[RS-DDH] Ca2Al2O5 (Fmmm, no. 69), Ge-on-Al substitution (4-fold site), 1 in 8 (remark: doubtful): calculated largest eigenvalue gap in the neighborhood of the Fermi level = 2.765 eV
[hybrid DFT (HSE06)] B-type Y2O3, Cd-on-Y substitution (site 1 of 3), 1 in 18: calculated largest eigenvalue gap in the neighborhood of the Fermi level = 4.812 eV, calculated electronic gap between occupied and empty levels = 0.373 eV, total magnetic moment per cell = 1 μB, largest atomic spin magnetic moment = 0.295 μB; vs experiment: undoped Y2O3 (Ia-3): band gap = 5.7 eV
[hybrid DFT (HSE06)] CsLiMnTe2 (I-4m2, no. 119) (remark: not the ground state): calculated largest eigenvalue gap in the neighborhood of the Fermi level = 2.267 eV, calculated electronic gap between occupied and empty levels = 2.267 eV, largest atomic spin magnetic moment = 4.650 μB
[hybrid DFT (HSE06)] ramsdellite TiO2 (Pnma, no. 62), Ca-on-Ti substitution, 6.25% Ca: calculated largest eigenvalue gap in the neighborhood of the Fermi level = 3.343 eV, calculated electronic gap between occupied and empty levels = 0.161 eV, largest atomic spin magnetic moment = 0.353 μB; vs experiment: undoped TiO2 (phase not stated): band gap = 3.0 eV (bulk)
[GAM] Ac2NOCl (P3m1, no. 156), neutral missing N atom, 30-atom cell: calculated largest eigenvalue gap in the neighborhood of the Fermi level = 0.426 eV, calculated electronic gap between occupied and empty levels = 0.000 eV
[hybrid DFT (HSE06)] InAlGa6Sb8 (Pm), close pair: calculated largest eigenvalue gap in the neighborhood of the Fermi level = 0.776 eV, calculated electronic gap between occupied and empty levels = 0.776 eV, pairwise interaction energy ΔE_int (positive = repulsive) = 0.002 eV
[hybrid DFT (HSE06)] CdZn5S5Se (Cm), As substituting for S (site 1 of 5), 1 in 15: calculated largest eigenvalue gap in the neighborhood of the Fermi level = 1.790 eV, calculated electronic gap between occupied and empty levels = 0.000 eV
[evGW0@r2SCAN] Na2CrO4 (I-42m, no. 121): calculated largest eigenvalue gap in the neighborhood of the Fermi level = 7.251 eV, calculated electronic gap between occupied and empty levels = 7.251 eV
[LMBJ] RbCO2 (Pbam, no. 55), S-on-O substitution (site 1 of 2), 1 in 16: calculated largest eigenvalue gap in the neighborhood of the Fermi level = 3.979 eV, calculated electronic gap between occupied and empty levels = 3.979 eV
[DSH] 3R-AgAlO2, Ge-on-Ag substitution, 14.3% Ge: calculated largest eigenvalue gap in the neighborhood of the Fermi level = 1.448 eV, calculated electronic gap between occupied and empty levels = 0.000 eV, total magnetic moment per cell = 1 μB, largest atomic spin magnetic moment = 0.278 μB; vs experiment: undoped AgAlO2 (3-layer polytype, R-3m): band gap = 3.2 eV (powder, diffuse reflectance)
[sX-LDA] SrTl2SnCl6 (R3), Se substituting for Cl (site 2 of 2), 1 in 18: calculated largest eigenvalue gap in the neighborhood of the Fermi level = 2.318 eV, calculated electronic gap between occupied and empty levels = 0.913 eV, total magnetic moment per cell = 1 μB, largest atomic spin magnetic moment = 0.368 μB
[revPBE0] ordered CdS0.75Se0.125Te0.125 (R3m, no. 160): calculated largest eigenvalue gap in the neighborhood of the Fermi level = 1.380 eV, calculated electronic gap between occupied and empty levels = 1.380 eV
[DFT (r2SCAN)] Na4TiO4 (P-1, no. 2), neutral O self-interstitial, 36-atom cell: calculated largest eigenvalue gap in the neighborhood of the Fermi level = 3.773 eV, calculated electronic gap between occupied and empty levels = 3.773 eV
[DFT (r2SCAN)] In3Ga5P7Sb (Pm), Ti substituting for In (site 2 of 3), 1 in 6: calculated largest eigenvalue gap in the neighborhood of the Fermi level = 0.426 eV, calculated electronic gap between occupied and empty levels = 0.426 eV
[DFT (LDA)] MgHgZnSe3 (P3m1, no. 156), neutral Hg on the Se site (next to 1 Mg and 3 Zn), 24-atom cell: calculated largest eigenvalue gap in the neighborhood of the Fermi level = 0.304 eV, calculated electronic gap between occupied and empty levels = 0.000 eV
[DFT (LDA)] YAP (YAlO3): calculated largest eigenvalue gap in the neighborhood of the Fermi level = 5.591 eV, calculated electronic gap between occupied and empty levels = 5.591 eV